DFT results

According to PET-OMAD-S (machine-learned potential), tetragonal HgLi₃Ir₈Ge₄ (space group No. 139) has a volume of 13.7 Å3/atom. In experiments on unstrained GaMg (I41/a), the volume is 19.16 Å³/atom (diffraction). At the PET-MAD-S 1.6 (machine-learned potential) level, monoclinic GaMg (space group No. 12) (+1.6% [001] uniaxial strain) shows a volume of 19.0 Å3/atom. At the r2SCAN meta-GGA level, tetragonal CaSrF₄ (space group No. 123) (-1% equibiaxial strain in (001)) shows a volume of 14.6 Å3/atom. At the PET-OMat-S (machine-learned potential) level, Al4SiGeS10 (space group P1) shows a volume of 24.9 Å3/atom. According to DFT (PBEsol), tetragonal NiCoCeAs₂ (space group No. 129) (-1.2% [110] uniaxial strain) has a volume of 15.5 Å3/atom. At the PET-OMAD-S (machine-learned potential) level, rhombohedral BeHgS₂ (space group No. 160) shows a volume of 19.1 Å3/atom. According to r2SCAN meta-GGA, monoclinic Mo₄VNb (space group No. 11) has a volume of 15.6 Å3/atom. Experiment gives ZnSrO2 (Pnma) a volume of 13.90 Å³/atom (diffraction). At the MACE-MPA-0 (machine-learned potential) level, rhombohedral ZnSrO₂ (space group No. 166) shows a volume of 19.4 Å3/atom. According to r2SCAN meta-GGA, monoclinic PdNiCo₂ (space group No. 11) has a volume of 11.9 Å3/atom. At the DFT (PBEsol) level, tetragonal Lu₄Ac₂O₈IBr (space group No. 139) shows a volume of 18.3 Å3/atom. Measurements on CO2 (Pa-3) find a volume of 14.82 Å³/atom (150 K, diffraction). At the rev-vdW-DF2 level, tetragonal CO₂ (space group No. 136) (relaxed from P41212) shows a volume of 14.2 Å3/atom. According to EAM (force field), trigonal Al₅Ag (space group No. 164) has a volume of 16.6 Å3/atom. At the HSE06 hybrid DFT level, orthorhombic Si₂CN₄ (space group No. 41) (+1% [010] uniaxial strain) shows a volume of 13.2 Å3/atom. Measurements on unstrained Ni2SiO4 (Fd-3m) find a volume of 9.30 Å³/atom (296 K, diffraction). According to HSE06 hybrid DFT, gamma-Ni₂SiO₄ (-1% [111] uniaxial strain) has a volume of 9.3 Å3/atom. According to r2SCAN meta-GGA, monoclinic In₄Y₂O₉ (space group No. 8) (+1% equibiaxial strain in (001)) has a volume of 13.0 Å3/atom. At the DFT (PBEsol) level, trigonal Hf₃B₂N (space group No. 164) shows a volume of 12.8 Å3/atom.